Within HSEsol, a (112̄0)-oriented surface of ScZnAlO₄ (R3m, #160) (4.9 Å thick) is found to have an electron affinity (EA) of 3.0 eV.

Within PBE+D3(BJ), ZnCuAl₄O₈ (F4̄3m, #216) is found to have a calculated energy gap of 0.0 eV.

Within LDA, InGaAl₂Sb₂As₂ (Pm, #6) is found to have an incompressibility of 60 GPa.

A (110)-oriented surface of HP3-SiS₂ (7.6 Å thick) was studied in PBE, where its electron affinity (EA) equals 4.4 eV.

A 2D sheet of GeBiSbTe₄ (P2₁/m, #11) (2 ML) was studied in HSE06@PBE, where its electron affinity (EA) equals 4.0 eV.

Within HSE06@PBE, cubic double perovskite Ba₂YNbO₆ is found to have a calculated energy gap of 4.9 eV. Experimentally, it has a band gap of 3.8 eV (powder, diffuse reflectance).

SnSi₃Ge₄ (Amm2, #38) was studied in PBE, where its average volume per atom equals 24 Å^3/atom.

Within r2SCAN, a (001)-oriented surface of rocksalt AgCl (16.8 Å thick) is found to have an E_vac − E_VBM of 5.8 eV. As measured, AgCl (Fm-3m) has an ionisation energy of 6 eV (photoemission threshold).

HfGeSi₄N₈ (P1, #1) was studied in GFN1-xTB (tight binding), where its average volume per atom equals 11 Å^3/atom.

A (110)-oriented surface of CaC₂-I (8.1 Å thick) was studied in LAK, where its electron affinity (EA) equals 3.1 eV.

A (010)-oriented surface of ZrTaN₂ (C2/m, #12) (4.6 Å thick) was studied in LDA, where its work function φ equals 3.6 eV.

The point defect Bi_{Pb} (next to 6 Se) in Pb₄Se₃S (Pm3̄m, #221) (1-in-16 replacement) was studied in PBEsol, where its a-axis length equals 6.045 angstrom, its average distance from the dopant site to its 6 nearest neighbors equals 2.972 angstrom and its ΔV_atom/V_atom equals -0.193 %.

Within PBE, a (100)-oriented surface of rammelsbergite (NiAs₂) (7.0 Å thick) is found to have a density of electronic states g(E) within roughly 0.2 eV on either side of the Fermi level of 0.513 states/eV per atom.

The point defect Al_{Cd} (site 2 of 4) in Cd₄SeTe₃ (Pm, #6) (1-in-16 replacement) was studied in r2SCAN, where its calculated widest band gap in the vicinity of the Fermi level equals 0.841 eV and its calculated HOMO-LUMO energy gap ΔEHL equals 0.000 eV.

Within PBEsol, a (110)-oriented surface of Fe₄Co (I4/m, #87) (4.4 Å thick) is found to have an average nearest-neighbor distance ⟨dNN⟩ of 2.382 angstrom, a distance between the top and bottom atomic planes of the slab of 3.415 angstrom and a min. internuclear distance of 2.361 angstrom.

Within r2SCAN, the (010) surface of GeSi2C2Sn (Cm) (3.4 Å film) is found to have an E_vac − E_VBM of 5.2 eV.